Simulation summary

Mo2SeS3, 2D slab, +1.6% uniaxial strain along a shortest lattice vector, other dimensions held | HSE06@PBE | theoretical band gap: 2.14 eV
WMoSe2S2 in P-6m2 | r2SCAN | theoretical band gap: 0.63 eV; vs experimental value: WMoSe2S2 (alloy, P63/mmc): optical gap = 1.74 eV (nanostructure, UV-Vis absorbance)
W4S3Se5 in P3m1, -1.5% biaxial strain in the (0001) plane | PBE | theoretical band gap: 0.72 eV
MoCr3 in Cmmm, +1% uniaxial strain along [010] | PBEsol | theoretical band gap: 0.00 eV